1. rutile GeO2 (P42/mnm): DFT (LDA) atomic volume 9 Å³/atom [experimental value: volume 9.20 Å³/atom (diffraction)]
2. B1 TaC, -0.5% equibiaxial strain in (110): DFT (r2SCAN) atomic volume 11 Å³/atom [experimental value: unstrained TaC (Fm-3m): volume 11.04 Å³/atom (diffraction)]